formula & symmetry & system & method & remark & result & observed \\
\hline
InAl$_{4}$BP$_{6}$ & No. 156 & - & HSE06 & - & theoretical smallest direct gap 1.050 eV & - \\
InScGaAl$_{2}$N$_{5}$ & No. 8 & - & PBEsol & - & volume 12.3 Å³ per atom & - \\
TaMo3 & Immm & +4.5% shear strain between [010] and [001] & HSE06 & - & lowest optical phonon at the zone centre (negative if imaginary) 168.1 cm⁻¹ & - \\
sphalerite-type cadmium telluride & - & [001], [110] shear strain component = +3% & r2SCAN+SOC & - & theoretical band gap 0.83 eV & unstrained CdTe (zinc blende, F-43m): band gap = 1.5 eV \\
Ag$_{2}$ZnSiSTe$_{3}$ & No. 8 & - & PBEsol+U & - & volume 26.5 Å³ per atom & - \\
ZrTiTa2Si2 & I4mm & - & PBEsol & doubtful: it relaxed to a cell whose proportions differ from the given one's by over 8% & volume 17.0 Å³ per atom & - \\
CaYS$_{2}$ & No. 123 & - & HSE12s & - & density of states within about 0.2 eV of the Fermi level 0.255 states/eV per atom; mean Fermi velocity 8.955 10⁵ m/s & - \\
Ru3Al & Fm-3m & - & AM05 & - & magnetic moment 0.32 μB per atom & - \\
LiAgZnSiSe$_{4}$ & No. 82 & - & HSE06 & - & lowest optical phonon at the zone centre (negative if imaginary) 51.50 cm⁻¹ & - \\
MgHg$_{2}$ZnS$_{4}$ & No. 160 & - & PET-OMat-S (machine-learned potential) & without LO-TO splitting & highest zone-center phonon 351 cm⁻¹ & - \\
AgCdIrH$_{6}$ & No. 216 & lattice fixed to that of NaCdIrH$_{6}$ & HSE06 & - & mean distance to the nearest neighbour 1.840 Å; mean distance from the Ag site to its 12 nearest neighbours 2.461 Å & - \\
cubic spinel zinc gallate & - & uniaxial strain ε = +1.5% along [110] & GFN1-xTB (tight binding) & - & energy relative to the unstrained cell 0.794 meV/atom; uniaxial stress, positive in tension 1.433 GPa & - \\
Au2InGaSe4 & I-4 & - & PBEsol & - & formation energy -0.27 eV per atom & - \\
BaMg$_{2}$Sb$_{2}$ & No. 139 & - & PET-OMat-S+D3(BJ) (machine-learned potential) & - & volume 29.8 Å³ per atom & BaMg2Sb2 (P-3m1): volume = 31.92 Å³/atom (diffraction) \\
NbCdGa$_{2}$ & No. 123 & - & r²SCAN & - & density of states within about 0.2 eV of the Fermi level 0.564 states/eV per atom; mean Fermi velocity 4.756 10⁵ m/s & - \\
α-ZrSi & Pnma & - & r²SCAN & - & volume 17.7 Å³ per atom & volume = 17.41 Å³/atom (diffraction) \\